Au2LiCsCl6 (space group #119)
functional: DFT (PBEsol)
E_f: -0.91 eV atom⁻¹

HfTiO4 (space group Cm)
functional: DFT (PBEsol)
remark: doubtful: it includes the strain energy of another functional's geometry
E_rel (reference: C2/m ordering, 25% unlike pairs): -7.996 meV/atom

rock salt InAs (space group #225)
functional: r2SCAN meta-GGA
remark: without LO-TO splitting
highest Γ-point phonon frequency: 114 1/cm
lab value: InAs (F-43m): highest zone-centre phonon 215 cm⁻¹ (polycrystal, far-infrared reflectivity)

ZnCd2MgO4 (space group #8), pressurized to 15 GPa
functional: PET-OMAD-S (machine-learned potential)
V/N: 10.4 Å3/atom

VCd2AsO7 (space group #8)
functional: SevenNet-0 (machine-learned potential)
V/N: 14.7 Å3/atom

wurtzite AlN (space group P63mc), at 9 GPa
functional: DFT (PBE)
wavenumber of the lowest-lying optical phonon at the Brillouin zone centre (negative if imaginary): 235.4 1/cm
mean clamped-ion dielectric constant: 4.480
n_∞ (orientational average): 2.117
extraordinary minus ordinary refractive index: 0.052
lab value: AlN (P63mc) at ambient pressure: electronic permittivity 4.6, refractive index 2.15 (infrared)

TaSbO5 (space group #38)
functional: TPSS
remark: doubtful: it includes the strain energy of another functional's geometry
E_f: -2.05 eV atom⁻¹

AlGa2ScS6 (space group #146)
functional: DFT-LDA
wavenumber of the lowest-lying optical phonon at the Brillouin zone centre (negative if imaginary): 92.35 1/cm

VCr2O6 (space group P42/mnm)
functional: PBE+U
magnetic moment: 0.56 μB/atom

ordered Hf0.25Ti0.75Si (space group #47)
functional: DFT (PBEsol)
DOS within ~0.2 eV of E_F: 0.526 states/eV per atom

HgCdSeTe (space group #160), pressurized to 2 GPa
functional: CHGNet 0.3.0 (machine-learned potential)
remark: doubtful: it relaxed to a cell whose proportions differ from the given one's by over 8%; without LO-TO splitting
highest Γ-point phonon frequency: 140 1/cm

GdPtHgCd (space group F-43m)
functional: DFT (PBE)
remark: without LO-TO splitting
highest Γ-point phonon frequency: 116 1/cm

Al2GaN3 (space group #36), -0.8% (001) biaxial strain
functional: MACE-MPA-0 (machine-learned potential)
V/N: 10.9 Å3/atom

Mo2NbCN2 (space group #187), -0.5% (11-20) biaxial strain
functional: DFT (PBEsol)
DOS within ~0.2 eV of E_F: 0.284 states/eV per atom
strain energy: 1.481 meV/atom
mean in-plane stress σ_∥ (positive = tensile): -4.354 GPa

Ga2AlAs3 (space group I-4m2), +1% biaxial strain in the (001) plane
functional: DFT (PBE)
strain component in the direction normal to (001): -0.888 %

dhcp Co (space group P63/mmc)
functional: DFT (PBEsol)
magnetic moment: 1.59 μB/atom
lab value: Co (hexagonal): saturation moment per atom 1.715 μB (saturation moment at 0 K)

Fe (space group #139), +2.4% [001] uniaxial strain
functional: DFT (PBE)
a-axis length: 2.411 Å
c lattice constant: 3.771 Å
calculated density: 8.457 g/cm^3
⟨d_NN⟩: 2.411 Å
minimum first-shell distance around Fe: 2.411 Å
longest Fe bond length in the first coordination shell: 2.542 Å
lab value: unstrained Fe (Im-3m): density 7.874 g/cm³ (at STP)

GaTa3 (space group #65)
functional: PET-OMat-S (machine-learned potential)
wavenumber of the lowest-lying optical phonon at the Brillouin zone centre (negative if imaginary): 44.41 1/cm

BiSbTe2 (space group #156), +2.4% [1-100] uniaxial strain
functional: PBE+D3(BJ)
strain averaged over the two transverse directions: -0.757 %

ordered Mg0.25Cd0.75F2 (space group #71), in the MgMn3F8 lattice
functional: HSE06 hybrid DFT
theoretical bandgap: 5.62 eV

Cs3Sb2Cl9 (space group #164), in the Cs3Sb2Br9 lattice
functional: PBE+D4
theoretical E_g^dir: 2.599 eV
lab value: unstrained Cs3Sb2Cl9 (orthorhombic beta phase, Pnma): optical gap 2.86 eV (UV-vis absorption)

Zn2Cd2MgS5 (space group #160)
functional: DFT (PBE)
theoretical E_g^dir: 1.435 eV

Sn2ZrBa3O9 (space group #123), pressurized to 6 GPa
functional: HSE06@PBE
theoretical bandgap: 3.59 eV

InCd2N (space group #63)
functional: DFT (PBEsol)
theoretical bandgap: 0.00 eV

gamma-CuI
functional: rSCAN
elastic tensor component C44: 22.03 GPa
ν (Hill average): 0.341
v_L (polycrystal): 3.329 km/s
transverse elastic wave velocity in the polycrystal: 1.634 km/s
elastic-constant Debye temperature T_D: 180.5 K
lab value: C44 18.2 GPa (sphalerite), longitudinal speed of sound 2.797 km/s (zincblende, single crystal, 300 K, Hill average of single-crystal constants, ultrasonic pulse), Debye temperature 180 K

TaTiSi4 (space group #22), -4.5% (001) biaxial strain
functional: DFT (PBE)
theoretical bandgap: 0.00 eV

In4Li5 (space group #164), under uniaxial strain of +2.4% in the [11-20] direction, other dimensions fixed
functional: r2SCAN meta-GGA
remark: doubtful: the cell may not be fully relaxed
⟨d_NN⟩: 2.875 Å
minimum first-shell distance around In: 2.843 Å

alpha-Ti
functional: EAM (force field)
V/N: 17.9 Å3/atom
lab value: volume 17.66 Å³/atom (diffraction)

Al2GaScN4 (space group #156)
functional: PET-OMat-S (machine-learned potential)
incompressibility: 167 GPa

ScLuAl2O6 (space group P-3m1)
functional: HSE06 hybrid DFT
theoretical E_g^dir: 5.926 eV

Sn2NF4Cl (space group #47)
functional: PBE+D3(BJ)
theoretical bandgap: 0.00 eV

NbTaO5 (space group #25), under +5.4% shear between [010] and [100]
functional: PET-MAD-S 1.6+D3(BJ) (machine-learned potential)
strain energy: 2.363 meV/atom
shearing stress: 1.059 GPa